DFT results

With DFT (PBE), we obtain for cubic Sn₄Se₃S in Pm3̄m (lattice parameters set to Pb₄Se₃S values) a polycrystalline longitudinal sound velocity of 3.600 km s⁻¹, a transverse acoustic velocity vT in polycrystalline form of 2.157 km s⁻¹ and an elastic-constant Debye temperature TD of 230.2 K. With MACE-MPA-0 (machine-learned potential), we obtain for rock-salt EuTe in Fm-3m a polycrystalline longitudinal sound velocity of 3.266 km s⁻¹, a transverse acoustic velocity vT in polycrystalline form of 1.912 km s⁻¹ and an elastic-constant Debye temperature TD of 193.4 K. Measurements on it find a Debye temperature of 140 K (calorimetric, specific heat). Calculations on cubic PbCa₃Se in Pm3̄m (at a pressure of 1 GPa) with DFT (PBEsol) (remark: doubtful: differences from other cells or methods may come from unequal k-meshes, smearings or other settings) yield a polycrystalline longitudinal sound velocity of 4.068 km s⁻¹, a transverse acoustic velocity vT in polycrystalline form of 2.361 km s⁻¹ and an elastic-constant Debye temperature TD of 247.9 K. With SevenNet-0 (machine-learned potential), we obtain for rock-salt ScAs in Fm-3m a polycrystalline longitudinal sound velocity of 5.008 km s⁻¹, a transverse acoustic velocity vT in polycrystalline form of 2.511 km s⁻¹ and an elastic-constant Debye temperature TD of 305.2 K. With PET-MAD-S 1.6 (machine-learned potential), we obtain for CsMgF3 in Pm-3m a polycrystalline longitudinal sound velocity of 5.204 km s⁻¹, a transverse acoustic velocity vT in polycrystalline form of 2.977 km s⁻¹ and an elastic-constant Debye temperature TD of 401.7 K. With DFT (PBEsol), we obtain for hexagonal WP (tungsten monophosphide) in P6₃/mmc a polycrystalline longitudinal sound velocity of 6.150 km s⁻¹, a transverse acoustic velocity vT in polycrystalline form of 3.588 km s⁻¹ and an elastic-constant Debye temperature TD of 488.7 K. In the lab, WP (Pnma) shows a Debye temperature of 472 K (single crystal, calorimetric, low-temperature specific heat). Calculations on rock salt silver monobromide with MACE-MPA-0 (machine-learned potential) yield a polycrystalline longitudinal sound velocity of 2.916 km s⁻¹, a transverse acoustic velocity vT in polycrystalline form of 1.164 km s⁻¹ and an elastic-constant Debye temperature TD of 134.2 K. In the lab, it shows a longitudinal speed of sound of 2.9 km/s and a Debye temperature of 140 K (calorimetric, Debye fit near T = 0.3 theta). Calculations on Ac2ZnPb in Fm-3m with PET-OMat-S (machine-learned potential) yield a polycrystalline longitudinal sound velocity of 2.422 km s⁻¹, a transverse acoustic velocity vT in polycrystalline form of 1.168 km s⁻¹ and an elastic-constant Debye temperature TD of 121.3 K.